Simulation summary

| formula | symmetry | system | functional | remark | result | experimental value |
|---|---|---|---|---|---|---|
| ZnAl2SnN4 | Pm | - | GGA-PBEsol | - | mh* (harmonic average over directions) 0.493 m_e | - |
| ZrHfN2 | P-6m2 | - | GGA-PBE | - | bulk elastic modulus 255 GPa | - |
| tetragonal Cd2SSe | P4/nmm | - | rev-vdW-DF2 | - | average volume per atom 21.8 Å^3/atom | - |
| orthorhombic HfZrO4 (HZO) | Pban | - | GGA-PBEsol | doubtful | εs 58.6 | Hf0.5Zr0.5O2 (alloy, Pca21): static permittivity 36 (10 nm film, 1 kHz, zero bias, oxygen-rich (10 s ozone dose), ferroelectric, small-signal capacitance) |
| orthorhombic TiSiO4 (titanium orthosilicate) | Cmmm | (001)-plane biaxial strain: +1.6% | GGA-PBE | - | average volume per atom 9.6 Å^3/atom | - |
| cubic Ge3C5 | P-43m | - | GFN1-xTB (tight binding) | without LO-TO splitting | highest phonon wavenumber at q = 0 (without LO–TO splitting) 825 1/cm | - |
| cubic CdNiO2 | Fd-3m | - | GGA-PBE | - | average volume per atom 11.4 Å^3/atom | - |
| orthorhombic Cu6GaSi | Pmm2 | - | GGA-PBEsol | - | mean density of states in a window of roughly ±0.2 eV centred on EF 0.272 states/eV per atom | - |
| Bi2Te2Se | - | nanosheet, in-plane strain: +1.5%, biaxial | GGA-PBEsol | - | electron band mass 0.08 m_e | - |
| NiCu9 | P-6m2 | +2% uniaxial strain along [11-20] | MACE-MPA-0 (machine-learned potential) | - | average volume per atom 12.0 Å^3/atom | - |
| Ag2NiSi2O6 | Fdd2 | - | PBE+U | - | unit-cell parameter a 7.722 Å; lattice constant b 21.90 Å; c-axis lattice parameter 7.239 Å | - |
| orthorhombic Cd3PAs | Cmme | - | PET-OMAD-S (machine-learned potential) | - | bulk elastic modulus 58 GPa | - |
| monoclinic Be2MgZn2O5 | Cm | - | GGA-PBEsol | - | unit-cell parameter a 16.06 Å; lattice constant b 2.984 Å; c-axis lattice parameter 4.138 Å; density ρ 4.386 g/cm^3; mean nearest-neighbour distance 1.760 Å; angle β between the conventional lattice vectors a and c 104.9 ° | - |
| CdHgBr4 | - | nanosheet, uniaxial strain of +1.6% in the sheet plane, transverse to the shortest primitive vector | PBE+D3(BJ) | - | CBM depth below vacuum 4.94 eV | - |
| rhombohedral CsTlPb2F6 | R3 | (0001)-plane biaxial strain: -0.5% | PBE0@PBE | - | theoretical Eg^dir 5.782 eV | - |
| In2SeS | R3m | - | PBE+D3(BJ) | - | unit-cell parameter a 3.960 Å; c-axis lattice parameter 24.54 Å; density ρ 5.094 g/cm^3; mean nearest-neighbour distance 2.598 Å | - |
| Hf4ZrC4P | R3m | - | MACE-MPA-0 (machine-learned potential) | - | VRH shear modulus G 146.7 GPa; Young's modulus (Voigt–Reuss–Hill average) 364.4 GPa; elastic modulus C11 445.2 GPa; elastic modulus C12 135.3 GPa; elastic modulus C13 146.3 GPa; elastic modulus C33 373.5 GPa | - |
| trigonal WMo2ReS8 | P3m1 | (0001)-plane biaxial strain: +2.25% | GGA-PBE | - | magnetization M 0.04 Bohr magnetons per atom | - |
| orthorhombic TiSO5 | Pnma | - | DFT-LDA | - | theoretical Eg^dir 2.067 eV | - |
| FeCo4Ni | P3m1 | - | r²SCAN | - | theoretical band gap 0.00 eV | - |
| monoclinic Al5N2Sb2As | C2 | - | PET-MAD-S 1.6 (machine-learned potential) | - | lowest optical-branch frequency at the BZ center (negative for an imaginary mode) 100.6 1/cm | - |
| trigonal Se (selenium) | P3_121 | (0001)-plane biaxial strain: -2.4% | PBE+D3(BJ) | - | unit-cell parameter a 3.945 Å; c-axis lattice parameter 5.206 Å; density ρ 5.607 g/cm^3; mean nearest-neighbour distance 2.458 Å; distance from selenium to the closest atom in its first coordination shell 2.458 Å; longest Se–neighbour distance in the first coordination sphere 2.458 Å | unstrained Se (grey hexagonal, P3121): a = 4.366, c = 4.959 Å; unstrained Se (metallic, P3121): density 4.79 g/cm³ (298 K) |
| VReS4 | - | nanosheet | DFT-LDA | - | theoretical band gap 1.01 eV | - |
| xenotime yttrium phosphate | - | - | HSE06@PBE | - | theoretical Eg^dir 8.085 eV | optical gap 8.55 eV (powder, 7 K, exciton peak in VUV luminescence excitation spectrum) |
| hexagonal ZnGeN2 (zinc germanium nitride) | P-6m2 | - | vdW-DF | - | lowest optical-branch frequency at the BZ center (negative for an imaginary mode) -218.4 1/cm | - |
| diamond-cubic germanium | - | - | r²SCAN | - | average volume per atom 22.9 Å^3/atom | volume 22.64 Å³/atom (298 K, diffraction) |
| trigonal In2PAs | P3m1 | - | PBE0 | - | theoretical band gap 1.54 eV | - |
| hexagonal GaN (gallium nitride) | P6_3/mmc | input structure in space group P63/mmc | GGA-PBE | - | E − EWZ 234.4 meV per atom | - |
| 1T-tantalum diselenide | - | (0001)-plane biaxial strain: -2.25% | DFT-LDA | - | average volume per atom 19.9 Å^3/atom | unstrained TaSe2 (P63/mmc): volume 21.75 Å³/atom (diffraction) |
| monoclinic Sn3GeSi2N8 | Pm | (010)-plane biaxial strain: -0.75% | GGA-PBEsol | - | unit-cell parameter a 8.185 Å; lattice constant b 3.189 Å; c-axis lattice parameter 8.242 Å; density ρ 5.255 g/cm^3; mean nearest-neighbour distance 1.836 Å; distance from nitrogen to the closest atom in its first coordination shell 1.724 Å | - |
| cubic Na3PSe4 (sodium tetraselenophosphate) | I-43m | same cell size and shape as Na3SbSe4 | GGA-PBEsol | doubtful | average high-frequency dielectric constant 4.964; polarization-averaged long-wavelength refractive index 2.228 | - |
| cubic CaCl2 (calcium chloride) | Fm-3m | (001)-plane biaxial strain: +3% | AM05 | - | theoretical Eg^dir 4.690 eV | unstrained CaCl2 (Pnnm): band gap 10.5 eV (single crystal, XPS and quantum yield) |